Compound, Space group, System, measured, Method, Remark, Result
tetragonal Ru4Al3B2 (ruthenium aluminum boride), P4/mmm, "neutral B vacancy (V_B), 36-atom supercell, elemental reference states", -, hybrid DFT (HSE06), doubtful: it includes the strain energy of another functional's geometry, formation energy 2.15 eV
tetragonal Pd-Au-Ag compound PdAu4Ag4(110) surface, I4/mmm, thickness t = 12.2 Å, -, r2SCAN+SOC, doubtful: it includes the strain energy of another functional's geometry, surface energy 1.10 J/m2
Sr2SnO4, P42/ncm, -, -, hybrid DFT (HSE06), -, lattice constant a 5.783 Å; lattice constant c 12.47 Å
pyrite-type RuO2, -, -, -, vdW-DF3-opt1, -, density of states within about 0.4 eV of the Fermi level 0.546 states/eV per atom
trigonal Mg-Ir-Bi compound Mg6IrBi2, P31m, "neutral antisite Bi on the Mg sublattice (Bi_Mg) (9-fold site), 27-atom supercell, elemental reference states", -, hybrid DFT (HSE06), doubtful: it includes the strain energy of another functional's geometry, formation energy 0.68 eV
trigonal Hf-Fe-Co compound Hf3FeCo2, P-3m1, "neutral antisite Co on the Hf sublattice (Co_Hf) (next to 4 Co and 4 Fe), 36-atom host supercell", -, DFT (r2SCAN), -, density of states within about 0.4 eV of the Fermi level 0.467 states/eV per atom; spin polarisation near the Fermi level 30.96 %; net spin moment of the cell 14.26 μB; largest spin moment on one atom 1.993 μB
cubic BAs(110) surface, F-43m, thickness t = 6.8 Å, -, DFT-PBEsol, -, surface energy 1.68 J/m2
monoclinic Zn4SSe3(010) surface, Cm, thickness t = 5.9 Å, -, hybrid DFT (HSE06), -, electron affinity 3.32 eV
tetragonal InGaAl2P4 (indium gallium aluminum phosphide), I-42m, "(100) slab, thickness t = 11.1 Å", -, hybrid DFT (HSE06), -, surface energy 1.17 J/m2
hexagonal W-Pt compound WPt3(10-10) surface, P63/mmc, thickness t = 9.5 Å, -, DFT-PBEsol, -, density of states within about 0.2 eV of the Fermi level 0.742 states/eV per atom
Ta2WVS8, Imm2, "neutral S vacancy (site 2 of 4), 24-atom cell", -, HSE06+D3(BJ), -, density of states within about 0.4 eV of the Fermi level 0.353 states/eV per atom
tetragonal Hf-Cu compound Hf3Cu(110) surface, P4/mmm, thickness t = 4.4 Å, -, DFT-PBEsol, -, density of states within about 0.2 eV of the Fermi level 1.058 states/eV per atom
Nb2WSi2, P4/mbm, "(100) surface, 9.8 Å film", -, HISS+SOC, -, density of states within about 0.2 eV of the Fermi level 0.395 states/eV per atom
SrCuO2, Cmcm, "(100) surface, 8.9 Å film", -, hybrid DFT (HSE06), doubtful: it includes the strain energy of another functional's geometry, surface energy 1.00 J/m2
orthorhombic Mg-Au-In compound Mg3Au2In, Pmc21, -, -, DFT (r2SCAN), -, lattice constant a 4.409 Å; lattice constant b 8.557 Å; lattice constant c 6.234 Å
monoclinic Cu5AgSn2Sb2 (copper silver tin antimonide), Pm, -, -, optB88-vdW, doubtful: it includes the strain energy of another functional's geometry, formation energy 0.22 eV/atom
AgCdAlTe3, Cm, "(010) surface, 8.9 Å film", -, HISS+SOC, -, ionization energy 5.91 eV
rhombohedral LaH2Cl, R-3m, "free-standing 2D crystal, layer count 3", -, r2SCAN+D4, -, ionization energy 6.48 eV
monoclinic LuTaO4 (lutetium tantalum oxide), C2/m, -, LuTaO4 (P2/c): volume = 11.92 Å³/atom (diffraction), r2SCAN+rVV10, -, volume 14.6 Å³/atom
tetragonal YLaO2Te(100) surface, I4mm, thickness t = 4.0 Å, -, DFT-PBEsol, -, calculated smallest direct gap 1.930 eV
monoclinic WSi2O6, C2/c, "Mo atom occupying a W lattice site (Mo_W), 1/4 substitution", -, hybrid DFT (HSE06), -, calculated widest gap near the Fermi level 1.986 eV; calculated gap between filled and empty levels 1.258 eV
monoclinic Al4Ga2N3P3, Cm, "neutral Al vacancy (V_Al) (site 4 of 4), 48-atom host supercell", -, DFT (r2SCAN), doubtful, net spin moment of the cell 0.333 μB; largest spin moment on one atom 0.032 μB
Hf2CrN3, I4/mmm, -, -, PET-OMat-S (machine-learned potential), -, bulk modulus 238 GPa
C14 Laves phase Cr2Ti, -, "Pd atom occupying a Cr lattice site (Pd_Cr) (6-fold site), 1/24 substitution", -, DFT-PBEsol, -, substitution energy -0.09 eV